Computed values

With LDA (VWN), we obtain for a sheet of 2H-tungsten ditelluride (thickness of 4 layers) a calculated VBM–CBM gap of 0.86 eV. Experimentally, WTe2 (1T', 6-layer polytype) has a band gap of 0.06 eV (quantum spin Hall monolayer on bilayer graphene/6H-SiC, scanning tunneling spectroscopy).

With rSCAN, we obtain for AlGaAsSb (11-20) [No. 160] (t_film = 8.4 Å) a calculated VBM–CBM gap of 1.06 eV.

Calculations on SnTiS4 (1 1 0) [No. 74] (t_film = 12.5 Å) with HSE06 yield a calculated VBM–CBM gap of 1.26 eV.

With PBE0@PBE, we obtain for the (11-20) surface of ZnSiN2 [R3m] (9.2 Å film) a calculated VBM–CBM gap of 3.18 eV.

With GLLB-SC, we obtain for the (010) surface of HfTiO4 [P21/m] (5.5 Å film) a calculated VBM–CBM gap of 6.01 eV. Measurements on HfTiO4 (orthorhombic, Pbcn) find an optical gap of 3.42 eV (nanostructure, nanocrystalline sputtered film, allowed indirect transition, optical transmission).

With r2SCAN, we obtain for Zn2Cd2S3Te [No. 156] a calculated VBM–CBM gap of 0.00 eV.

Calculations on matlockite PbFCl (1 0 0) (t_film = 6.1 Å) with HSE06 yield a calculated VBM–CBM gap of 4.36 eV. Measurements on bulk PbFCl (P4/nmm) find a band gap of 5.2 eV (single crystal, reflection spectroscopy).

Calculations on Zn4Cd2S3Te2Se [No. 8] with PW91 yield a calculated VBM–CBM gap of 0.34 eV.